DFT results

| Formula | Symmetry | System | measured | Method | Remark | Result |
|---|---|---|---|---|---|---|
| BaRu2Ge2 | #70 | - | - | PBEsol | - | atomic volume 21 Å³ per atom |
| HfPdCu | #107 | (110) in-plane biaxial strain of -0.5% | - | PBEsol | - | electronic density of states near the Fermi level (within about 0.2 eV) 0.396 states/eV per atom; average Fermi velocity 4.957 10⁵ m/s; E_strain 0.932 meV per atom; average of the two in-plane principal stresses (tension taken as positive) -1.931 GPa |
| Sr2Rh2GeSi | #99 | (001) in-plane biaxial strain of -3% | - | MS2 | - | electronic density of states near the Fermi level (within about 0.2 eV) 0.505 states/eV per atom |
| KO2I | C2/c | - | - | r2SCAN | - | frequency of the lowest Γ-point optical mode (negative values denote imaginary frequencies) 38.77 cm-1; spectral reflectance at 589 nm 13.08 %; index of refraction at 589 nm 2.123; extinction coefficient k at 589 nm 0.133; index of refraction at 193 nm 1.855; extinction coefficient k at 193 nm 0.305 |
| calcite-type manganese(II) carbonate | - | - | ordered moment 5 μB (calcite, for Mn) | LDA | - | maximum site-projected spin moment 4.504 μB |
| InCrO2 | #12 | - | - | SCAN+rVV10 | doubtful: it includes the strain energy of another functional's geometry | formation enthalpy -2.0 eV/atom |
| ZrRe2Pd9 | #123 | - | - | PET-OMat-S (machine-learned potential) | - | formation enthalpy -0.1 eV/atom |
| Cu4CdSi2S7 | #5 | - | - | PBEsol | - | electron band mass 0.18 m_e |
| BaPdSiGe2 | I4mm | - | - | PBEsol | - | formation enthalpy -0.6 eV/atom |
| U2CoPtGa | #26 | - | - | PBEsol+SOC | - | electronic density of states near the Fermi level (within about 0.2 eV) 1.706 states/eV per atom; maximum site-projected spin moment 0.265 μB; largest magnitude of the atomic orbital moment μL 0.224 μB |
| MgHg4S5 | #156 | - | - | N12 | doubtful: the gap is so narrow that the bands may be crossed or inverted | calculated direct gap Eg,dir 0.123 eV |
| Ba2WCuO6 | I4/mmm | +2% biaxial strain in the (001) plane | - | r2SCAN | - | maximum site-projected spin moment 0.696 μB; E_strain 7.622 meV per atom; average of the two in-plane principal stresses (tension taken as positive) 4.239 GPa |
| BaSrHf2O6 | #160 | - | - | r2SCAN | doubtful; without LO-TO splitting | top zone-centre optical mode 853 cm-1 |
| Cu3BrI2 | #44 | - | - | r2SCAN | without LO-TO splitting | top zone-centre optical mode 156 cm-1 |
| BaSrPb2Zn2N4 | #38 | - | - | PBEsol | doubtful: the gap is so narrow that the bands may be inverted | electron band mass 0.20 m_e |
| Ni3ZnO7 | #148 | (0001) in-plane biaxial strain of +1% | - | HSE06 | - | strain perpendicular to the (0001) plane -0.980 % |
| SnGeSi4N8 | #6 | - | - | HSE06@PBE | - | calculated direct gap Eg,dir 4.362 eV |
| TiRh4Zn2Ge | #123 | P4/mmm configuration, 67% heteroatomic pairs | - | HISS | - | calculated energy gap 0.0 eV |
| In4O3 | #139 | - | - | MACE-MPA-0 (machine-learned potential) | without LO-TO splitting | top zone-centre optical mode 226 cm-1 |
| NaMgSb | #129 | +1% strain applied along the [110] axis | unstrained NaMgSb (P4/nmm): volume 27.57 Å³/atom (diffraction) | PBEsol | - | atomic volume 27 Å³ per atom |
| ScCl3 | Pmmn | on the lattice of YCl3 | - | r²SCAN+D3(BJ) | - | calculated energy gap 3.1 eV |
| YTa7O19 | P-6c2 | +1.5% biaxial strain in the (0001) plane | - | SCAN+rVV10 | - | calculated energy gap 3.6 eV |
| Sn2BiNbO6 | #146 | +4.5% strain applied along the [11-20] axis | - | HSE06 | - | calculated direct gap Eg,dir 3.234 eV; hole eff. mass (directional harmonic avg.) 0.608 m_e |
| Zr3RuZn2 | #123 | - | - | HSE06 | doubtful: the average over energy may be far from the value at the Fermi level itself, and can even change the other way | electronic density of states near the Fermi level (within about 0.4 eV) 0.306 states/eV per atom |